Relaxed structures from a DFT study of InAs (F-43m) with N on 6.25% of the As sites (1.1×10²¹ cm⁻³); periodic array of neutral dopants, at the undoped r2SCAN+rVV10 lattice

They can include metastable forms, forms that only their symmetry keeps from distorting, and reference structures, such as a clean host or a free molecule. Many lattices were held, and may come from another functional.

A doped cell (In16As15N), relaxed in r2SCAN on the undoped crystal's lattice:
{"group": "I-43m", "cell": {"a": 12.165}, "sites": [["As", "6b", 0, 0, 0.5], ["As", "24g", 0.0006, 0.2445, 0.7555], ["In", "8c", 0.1072, 0.1072, 0.8928], ["In", "24g", 0.1253, 0.3723, 0.6277], ["N", "2a", 0, 0, 0]]}
